Calculated properties

HfZr3Nb [P-1], (010) surface, 14.0 Å film by r2SCAN meta-GGA => surface energy 1.70 J/m2
Ta2Fe3Co, thin film exposing the (10-10) face, around 12 Å in thickness, indices relative to the ordered structure's axes by vdW-DF2 => density of states within about 0.2 eV of the Fermi level 1.339 states/eV per atom, spin polarisation near the Fermi level -3.31 %, largest spin moment on one atom 1.636 μB
SrPbSe2 [R-3m] by DFT-LDA (remark: doubtful: it includes the strain energy of another functional's geometry) => formation energy -1.41 eV/atom
Cd3HgZnS5 [P1], Cu on the Cd site (site 1 of 3), 1 of 9 replaced by HSE06 hybrid DFT => theoretical widest gap near the Fermi level 1.550 eV, theoretical gap between filled and empty levels 0.000 eV
BaSrCoVO6 [F-43m] by DFT (PBEsol) => formation energy -2.39 eV/atom
Mg3Cd2Zn3S8 [Pm], Se on the S site (site 6 of 8), 1 of 16 replaced by B3PW91 => theoretical widest gap near the Fermi level 3.273 eV, theoretical gap between filled and empty levels 3.273 eV
(110) zirconium(IV) oxide surface [C2/m], film 9.0 angstroms in thickness by r2SCAN meta-GGA => theoretical smallest direct gap 4.870 eV; vs measured: bulk ZrO2 (monoclinic, P21/c): smallest direct gap = 5.3 eV (electron energy loss spectroscopy)
TaW3Se6Te2 [P3m1], As on the Te site (next to 3 Ta), 1 of 6 replaced by TASK => density of states within about 0.4 eV of the Fermi level 0.203 states/eV per atom
D022 TaAl3 [I4/mmm], Ir substituting for Ta, 1 in 9 by DFT (PBEsol) => density of states within about 0.4 eV of the Fermi level 0.238 states/eV per atom
wurtzite-stannite Ag2HgSnSe4, Cd on the Hg site, 1 of 4 replaced by DFT (PBEsol) => substitution energy -0.70 eV
Ga3Al3P4As2 [Pm], Se on the As site (next to 1 Al and 3 Ga), 1 of 4 replaced by HSE06 hybrid DFT => theoretical widest gap near the Fermi level 1.858 eV, theoretical gap between filled and empty levels 0.000 eV
Ti6CuTe2 [P-62m], (10-10) surface, 6.1 Å film by r2SCAN meta-GGA => work function 3.67 eV
IrAl6Si2 [P31m], Ag substituting for Ir, 1 in 6 by DFT-LDA (remark: doubtful) => density of states within about 0.4 eV of the Fermi level 0.282 states/eV per atom
Cs2KRbSe6 [Cm] by r2SCAN meta-GGA => theoretical band gap 1.08 eV
BaSrAu2As2 [I-4m2] by HSE06 hybrid DFT => theoretical band gap 0.00 eV
strontium molybdate(VI) [Cmcm], (100) slab, film 7.6 angstroms in thickness by TASK => ionization energy 7.74 eV